{"formula": "antiperovskite Cu3PdN", "xc": "PBEsol", "electronic density of states near the Fermi level (within about 0.2 eV) [states/eV per atom]": 0.098}
{"formula": "Mg3Zn2O5", "sg": "C2/m, monoclinic", "xc": "rigid-ion Morse (force field)", "cell volume per atom [Å^3/atom]": 9.3}
{"formula": "wurtzite InSb", "xc": "RPBE", "B0 [GPa]": 33, "measured": "InSb (zincblende, F-43m): bulk modulus = 47.4 GPa"}
{"formula": "4H-SiC", "case": "initial symmetry P63mc", "xc": "PBEsol", "theoretical band gap Eg [eV]": 2.11, "measured": "band gap = 3.2 eV (4H, scanning tunnelling spectroscopy)"}
{"formula": "Mo6RuNi", "sg": "Pm-3, cubic", "xc": "PBEsol", "electronic density of states near the Fermi level (within about 0.2 eV) [states/eV per atom]": 1.278}
{"formula": "Ho3Tb5Ni2Tl2", "sg": "F-43m", "xc": "PBE", "cell volume per atom [Å^3/atom]": 26.2}
{"formula": "Sn3GeO8", "sg": "Cm, monoclinic", "xc": "MACE-MPA-0+D3(BJ) (machine-learned potential)", "cell volume per atom [Å^3/atom]": 13.4}
{"formula": "Ca2TiGeP4", "sg": "I-4, tetragonal", "xc": "PBEsol", "cell volume per atom [Å^3/atom]": 22.4}
{"formula": "Sn2GeTe3", "sg": "P-3m1", "case": "-2% biaxial strain in the (11-20) plane", "xc": "PBEsol", "out-of-plane strain ε⊥ for the (11-20) orientation [%]": 1.762}
{"formula": "Co3Au", "sg": "Pm-3m, cubic", "xc": "PET-OMat-S (machine-learned potential)", "cell volume per atom [Å^3/atom]": 12.7}
{"formula": "SrYMg4", "sg": "P63mc, hexagonal", "xc": "PBEsol", "theoretical density [g/cm^3]": 2.743, "avg. NN distance rNN [Å]": 3.218, "lattice parameter a [Å]": 6.209, "length of lattice vector c [Å]": 9.929, "mean distance between the yttrium site and the 16 closest atoms [Å]": 3.652}
{"formula": "WS2", "sg": "P63/mmc", "case": "-2.4% biaxial strain in the (0001) plane", "xc": "PBE+D3(BJ)", "static dielectric constant κ": 11.6}